First-principles data

- NiFeO₂ (space group C2/m, monoclinic): DFT-PBEsol shortest Ni–neighbor distance in the first coordination shell 2.084 Å, distance from Ni to its farthest first-shell neighbor 2.097 Å
- spinel cadmium aluminum sulfide: B3LYP theoretical direct gap Eg,dir 4.018 eV; vs lab value: CdAl2S4 (tetragonal, I-4): band gap 4.2 eV (approximate)
- BiSbSeTe₂ (space group C2/m, monoclinic): PET-OMAD-S+D3(BJ) (machine-learned potential) softest optical mode frequency at q = 0 (negative if unstable) 40.02 cm⁻¹
- CeCsO₂ (space group P4/mmm, tetragonal), -1% uniaxial strain along [001]: DFT-PBE ⟨vF⟩ 0.919 10⁵ m/s, highest spin moment of any atom 0.471 Bohr magnetons, strain energy Es 0.366 meV atom⁻¹, uniaxial stress (+ tensile, − compressive) -0.305 GPa
- B2 TiCo (space group Pm3̄m, cubic): DFT-r2SCAN electronic DOS in a window of about ±0.2 eV centered on the Fermi energy 0.603 states/eV per atom, ⟨vF⟩ 4.181 10⁵ m/s, spin polarization near EF 64.86 %, highest spin moment of any atom 1.364 Bohr magnetons
- lithium chromite (space group C2/m, monoclinic): rSCAN harmonic average of the effective mass of holes over crystal directions 2.413 m0, highest spin moment of any atom 2.770 Bohr magnetons; vs lab value: LiCrO2 (R-3m): ordered moment 2.68 μB (for Cr, neutron diffraction)
- cubic K3Sb (space group Fm-3m), at 1 GPa: DFT-r2SCAN (remark: doubtful) harmonic average of the effective mass of holes over crystal directions 0.674 m0
- W₄BS (space group I4̄m2, tetragonal): DFT-PBE density ρ 15.01 g/cm3, mean nearest-neighbour distance 2.241 Å, unit cell dimension a 4.585 Å, c 8.190 Å, average of the 6 shortest interatomic distances from the B site 2.265 Å
- defect chalcopyrite zinc selenogallate (space group I4̄, tetragonal), +1% biaxial strain in the (001) plane: DFT-PBEsol CBM effective mass 0.13 m0
- AgMo (space group P2₁/m, monoclinic): PET-OMat-S (machine-learned potential) (remark: without LO-TO splitting) highest Γ-point phonon frequency 219 cm⁻¹
- BaSrPt2O6 (space group P-6m2), at 7.5 GPa: DFT-PBEsol volume per atom 13.5 Å^3/atom
- ordered Mg₀.₄Zn₀.₆O (space group R3m, rhombohedral), +2.4% biaxial strain in the (0001) plane, other dimensions held: vdW-DF-cx theoretical direct gap Eg,dir 1.194 eV; vs lab value: Mg0.4Zn0.6O (alloy, wurtzite, P63mc): optical gap 4.35 eV (film, 298 K, approximate, excitonic absorption edge, barrier layers, optical transmittance)
- Nb₃W₄ (space group C2/m, monoclinic): DFT-PBEsol volume per atom 16.3 Å^3/atom
- rutile SnO2 (space group P42/mnm), +1.5% shear strain between [100] and [001]: PBE+SOC (remark: without LO-TO splitting) highest Γ-point phonon frequency 707 cm⁻¹; vs lab value: unstrained SnO2 (rutile, P42/mnm): highest zone-centre phonon 782 cm⁻¹ (single crystal, B2g, Raman active)
- monoclinic indium digermanate: HSEsol theoretical Eg 3.71 eV; vs lab value: band gap 4.43 eV
- Co₄Mn₃WP₄ (space group Pm, monoclinic): DFT-PBEsol (remark: doubtful: it includes the strain energy of another functional's geometry) E_f -0.63 eV atom⁻¹
- Al₃As₂Sb (space group Imm2, orthorhombic): rev-vdW-DF2 isotropic aggregate VS 3.076 km/s, elastic Debye temperature θD 345.1 K
- indium monoantimonide-I: DFT-PBEsol Voigt–Reuss–Hill shear modulus 20.83 GPa, Hill Young's modulus EH 53.84 GPa, elastic stiffness constant C11 61.66 GPa, elastic stiffness constant C12 34.01 GPa, elastic stiffness constant C44 27.42 GPa, Poisson's ratio (Voigt–Reuss–Hill average) 0.292; vs lab value: shear modulus 22.1 GPa (isotropic average of measured elastic constants), Young's modulus 61.9 GPa (zincblende, isotropic polycrystal average), C11 67.2 GPa (ZnS type, single crystal, adiabatic), C12 36.7 GPa (zincblende, 298 K), C44 30.2 GPa (ZnS type, single crystal, adiabatic), Poisson's ratio 0.298 (isotropic average of measured elastic constants)
- TaNbVN3 (space group P-6), +2% biaxial strain in the (11-20) plane: DFT-PBEsol out-of-plane strain ε⊥ for the (112̄0) orientation -1.391 %
- ordered Na₀.₅Li₀.₅VO₂ (space group P3̄m1, trigonal): DFT-HSE06 theoretical Eg 1.35 eV
- Sn₂GeSe₆, sheet: DFT (LDA) E_vac − E_CBM 5.52 eV
- W₃TaCN₃ (space group P3m1, trigonal): PET-OMat-S (machine-learned potential) Voigt–Reuss–Hill shear modulus 162.7 GPa, Hill Young's modulus EH 422.3 GPa, elastic stiffness constant C11 610.6 GPa, elastic stiffness constant C12 201.6 GPa, elastic stiffness constant C13 215.9 GPa, elastic stiffness constant C33 639.9 GPa
- CaCu5-type Co₅La (space group P6/mmm, hexagonal): vdW-DF2 magnetic moment 1.19 μB per atom; vs lab value: saturation moment per atom 1.21 μB
- ordered Hf₀.₅Zr₀.₅O₂ (space group R3̄m, rhombohedral): DFT-r2SCAN theoretical Eg 3.98 eV
- ordered Sn₀.₆₂₅Ge₀.₃₇₅O (space group P4mm, tetragonal), P4mm order with 17% unlike pairs: rVV10 ΔE relative to the Cm configuration 2.153 meV atom⁻¹
- PbSnO3 (space group R3c): DFT-PBEsol density ρ 9.155 g/cm3, mean nearest-neighbour distance 2.148 Å, unit cell dimension a 5.775 Å, c 14.09 Å, average of the 6 shortest interatomic distances from the Pb site 2.576 Å; vs lab value: PbSnO3 (phase not stated): density 8.1 g/cm³
- MnCuO₂ (space group P1̄, triclinic), at 2.5 GPa: DFT-HSE06 highest spin moment of any atom 3.735 Bohr magnetons; vs lab value: MnCuO2 (triclinic, magnetically ordered, P-1) at ambient pressure: ordered moment 3.05 μB (powder, for Mn, earlier neutron diffraction)
- ordered Sn₀.₅Ge₀.₅O₂ (space group Cmmm, orthorhombic), -1.5% uniaxial strain along [010]: rigid-ion Morse (force field) strain energy Es 3.625 meV atom⁻¹, uniaxial stress (+ tensile, − compressive) -7.413 GPa
- Ta3Al (space group Pm-3n): PET-OMat-S (machine-learned potential) (remark: without LO-TO splitting) highest Γ-point phonon frequency 289 cm⁻¹
- ordered Sb₂Se₁.₅Te₁.₂₅S₀.₂₅, sheet, +2% biaxial strain in its plane: HSE06@PBE theoretical direct gap Eg,dir 1.037 eV
- CaF2-type nickel disilicide, +1.2% uniaxial strain along [001]: DFT-PBE softest optical mode frequency at q = 0 (negative if unstable) 295.2 cm⁻¹
- antifluorite sodium monoxide, +1.5% shear strain between [001] and [110]: DFT (LDA) strain energy Es 0.280 meV atom⁻¹, shearing stress (τ) 0.452 GPa